We ran DD-RSH-CAM on the cesium lead oxide Cs₂PbO₂ (space group P-1) and found that its calculated DD-RSH-CAM band gap is 3.82 eV.
We ran r2SCAN+rVV10 on AlAgP₂Se₆ (space group P312) and found that its ΔH_f is -0.4 eV atom⁻¹.
When Zr2CoCuGe2 (space group P3m1) is calculated with r2SCAN meta-GGA, the mass density is 7.77 g/cm^3, the formation energy ΔE_cp relative to the most competing phases is 14 meV per atom, the cohesive energy is 5.28 eV atom⁻¹ and the density of states at the Fermi level is 0.11 per eV per atom.
When BaPtGa intermetallic (space group P2₁3) is calculated with r2SCAN meta-GGA, the atomic volume is 27 A^3/atom.
When the (10-10) surface of bismuth magnesium oxide Bi₂Mg₄O₉ (space group P-3c1) is calculated with r2SCAN meta-GGA, the surface formation energy is 1.4 J m-2.
When CaMn2Sb2 (space group P-3m1) is calculated with r2SCAN+rVV10, the total magnetic moment per atom is 0.0 μB/atom.
We ran r2SCAN meta-GGA on the (0001) NaBS₂ surface (space group R-3c) and found that its ionisation energy is 5.5 eV.
We ran r2SCAN, against HSE06's band edges on a Zn interstitial in barium titanium oxide BaTi₅O₁₁ (space group P2₁/c) and found that its depth of the defect's deepest level from the nearer band edge is 0.50 eV.
When SrGaN (space group P4/nmm) is calculated with r2SCAN meta-GGA, the formation energy of the most stable exchange antisite pair is 2.83 eV.
We ran HSE06 hybrid DFT on Sr2PbTeO6 (space group C2/m) and found that its calculated smallest direct band-gap energy E_g,dir is 4.08 eV, its calculated E_g (with SOC) is 3.15 eV and its mass density is 6.60 g/cm^3.
We ran r2SCAN meta-GGA on PdCdAs₄O₁₂ (space group P-31m) and found that its atomic volume is 11 A^3/atom.
When the (117) surface of one-dimensional long-period superstructure PdCu3 (space group P4/mmm) is calculated with RPBE (remark: on (117), next to Pd), the DFT-RPBE H₂ dissociation barrier starting from the gas-phase molecule is 0.34 eV and the transition-state energy E_TS for dissociative adsorption of H₂ with the RPBE functional is 0.34 eV.
When Cu₂PS₄ (space group I-42m) is calculated with r2SCAN meta-GGA, the calculated band-gap energy is 0.0 eV.
When the (211) surface of cobalt aluminum silicide Co₂AlSi (space group Fm-3m) is calculated with r2SCAN meta-GGA, the work function φ is 4.5 eV.
When HfNi₄Au intermetallic (space group F-43m) is calculated with DFT (PBEsol), the mass density is 13.34 g/cm^3, the formation energy ΔE_cp relative to the most competing phases is -108 meV per atom and the density of states at the Fermi level is 0.64 per eV per atom.
Measurements on B6O (R-3m) find a density of 2.64 g/cm³ (B4C type, powder). When B6O (space group R-3m) is calculated with r2SCAN+rVV10, the mass density is 2.63 g/cm^3, the formation energy ΔE_cp relative to the most competing phases is -41 meV per atom and the cohesive energy is 6.54 eV atom⁻¹.
We ran LDA against the same mixture relaxed again on TiGeSi (space group Cmcm) (compare: mixture) and found that its LDA decomposition energy (compound minus competing-phase mixture) is -29 meV per atom.
When α-SrSiO₃ is calculated with r2SCAN meta-GGA, the total magnetic moment per atom is 0.0 μB/atom.
When the (001) surface of LaMo6Se4S4 (space group P1) is calculated with r2SCAN meta-GGA, the surface formation energy is 0.6 J m-2.
We ran r2SCAN+U, scaled to measurement on ordered Cd₀.₅Zn₀.₅S (space group P-4m2) and found that its r2SCAN+U-derived photon energy of Mn(II) emission is 2.23 eV.
We ran HSE06 hybrid DFT on the barium gallium nitride Ba₂GaN (space group Cmcm) and found that its calculated band-gap energy is 0.0 eV.
When the (110) Cu₂AgAsSe₄ surface (space group I-42m) is calculated with r2SCAN+rVV10 (remark: perhaps lowered by a distortion), the surface formation energy is 0.5 J m-2.
When Ga₅As₃Te₃ (space group Pmm2) is calculated with r2SCAN+rVV10, the mass density is 5.53 g/cm^3, the formation energy ΔE_cp relative to the most competing phases is 17 meV per atom and the cohesive energy is 3.29 eV atom⁻¹.
When TbPt2In (space group P63/mmc) is calculated with r2SCAN meta-GGA, the mass density is 13.63 g/cm^3, the formation energy ΔE_cp relative to the most competing phases is -27 meV per atom and the density of states at the Fermi level is 0.50 per eV per atom.
We ran r2SCAN+rVV10 on ordered P₂Te₁.₅Se₁.₅ (space group Cm) and found that its ΔH_f is 0.1 eV atom⁻¹.
When GaCr4S8 (space group F-43m) is calculated with r2SCAN meta-GGA, the maximum local magnetic moment is 2.64 μ_B, the μ_0M_s is 0.53 T, the magnitude of the spin polarisation of the Fermi-level density of states is 100 % and the ferromagnetic stabilization energy relative to the lowest competing magnetic order is 15 meV per magnetic atom.
When the strontium zirconium nitride SrZr₃N₄ (space group I4/mmm) is calculated with r2SCAN meta-GGA, the total magnetic moment per atom is 0.0 μB/atom.
Experiment gives Ge (Fd-3m) a density of 5.35 g/cm³ (diamond cubic, given as specific gravity) and a cohesive energy of 3.87 eV per atom (0 K). We ran r2SCAN+rVV10 on diamond-cubic Ge and found that its mass density is 5.34 g/cm^3, its formation energy ΔE_cp relative to the most competing phases is -1 meV per atom and its cohesive energy is 4.06 eV atom⁻¹.
When V₆SiC₃ (space group P2₁/m) is calculated with r2SCAN meta-GGA, the bulk modulus is 244 GPa.
We ran r2SCAN+rVV10 on K2Ti4O9 (space group C2/m) and found that its bulk modulus is 83 GPa.
When the (10-14) surface of NaBiTe2 (space group R-3m) is calculated with HSE06, as a correction to r2SCAN+rVV10, the ionization energy (HSE06) is 5.18 eV and the depth of the HSE06 conduction band edge below the vacuum level at the most stable surface is 3.50 eV.
Experimentally, Y5Sn3 (P63/mcm) has a formation enthalpy of -582.4 kJ/mol (calorimetry). When Y5Sn3 (space group P63/mcm) is calculated with r2SCAN meta-GGA, the ΔH_f is -0.9 eV atom⁻¹.